1. In3Ag5 (Amm2): DFT (PBEsol) volume 18.6 Å³/atom
2. AlTaSe2S2 (P-1, no. 2): r2SCAN+D3(BJ) volume 21.8 Å³/atom
3. LaAu3 (P63/mmc, no. 194): HSE06 hybrid DFT volume 22.7 Å³/atom
4. Sc2Co3CuAu3 (Cm, no. 8): r2SCAN meta-GGA volume 15.3 Å³/atom
5. ZnPS3 (R-3, no. 148): HSE06+D3 volume 20.1 Å³/atom
6. TaRuO4 (I41md, no. 109): r2SCAN+rVV10 volume 11.1 Å³/atom
7. Hf4GaAsN2 (P-6m2): DFT (PBEsol) volume 15.0 Å³/atom
8. Y8CoAu2 (C2/m): DFT (PBEsol) volume 25.2 Å³/atom
9. KNi2TeSe (Cmcm, no. 63): r2SCAN meta-GGA volume 22.0 Å³/atom
10. ScBiO3 (P21/c, no. 14): MACE-MPA-0 (machine-learned potential) volume 14.6 Å³/atom [expt.: ScBiO3 (C2): volume 13.73 Å³/atom (diffraction)]
11. Ca3LaRh4Sn8 (Cm, no. 8): HSE06 hybrid DFT volume 22.4 Å³/atom
12. Bi2Sb2S3Te3 (Pm): r2SCAN+D3(BJ) volume 30.1 Å³/atom
13. Sr5Ta4O15 (P-3m1, no. 164): MACE-MPA-0 (machine-learned potential) volume 13.8 Å³/atom
14. TiPd8 (I4/mmm): MACE-MPA-0 (machine-learned potential) volume 15.3 Å³/atom
15. Hf2ScRu4In (P2/m): DFT (PBEsol) volume 16.2 Å³/atom
16. In2Ga2P3As (P3m1): PET-OMAD-S (machine-learned potential) volume 23.4 Å³/atom
17. MgZnC2N4 (I212121): PET-OMat-S (machine-learned potential) volume 14.0 Å³/atom
18. zinc blende gallium bismuthide (F-43m, no. 216): r2SCAN meta-GGA volume 32.1 Å³/atom
19. RbMgBi (P4/nmm, no. 129): SevenNet-0 (machine-learned potential) volume 37.6 Å³/atom
20. Fe4Pt3Pd2 (C2/m): r2SCAN meta-GGA volume 14.0 Å³/atom
21. Sc2CoP (Amm2, no. 38): HSE06 hybrid DFT volume 16.3 Å³/atom
22. IrRh2Pt12 (I4/m, no. 87): vdW-DF2 volume 17.0 Å³/atom
23. AlB2-type tungsten diboride: r2SCAN meta-GGA volume 8.8 Å³/atom [expt.: volume 8.03 Å³/atom (diffraction)]
24. ordered Sn0.5Si0.5 (P21, no. 4): DFT (PBEsol) volume 23.5 Å³/atom
25. AlGeTe3 (Cmc21, no. 36): rev-vdW-DF2 volume 30.4 Å³/atom
26. Hf3Ni4Ge2Si2 (Immm, no. 71): DFT (PBEsol) volume 14.1 Å³/atom
27. MgLa2PtO6 (P21/c): DFT (PBEsol) volume 12.3 Å³/atom
28. YbCuAs2 (P4/nmm, no. 129): r2SCAN meta-GGA volume 18.5 Å³/atom [expt.: volume 17.98 Å³/atom (diffraction)]
29. NbW2SSe5 (Cm, no. 8): rev-vdW-DF2 volume 20.5 Å³/atom
30. Na2Cu2CrTe4 (C2/m, no. 12): r2SCAN meta-GGA volume 24.6 Å³/atom
31. TaNbMnB4 (Imm2): DFT (PBEsol) volume 9.5 Å³/atom
32. ZnCd3Hg2S6 (P1, no. 1): HSE06 hybrid DFT volume 24.6 Å³/atom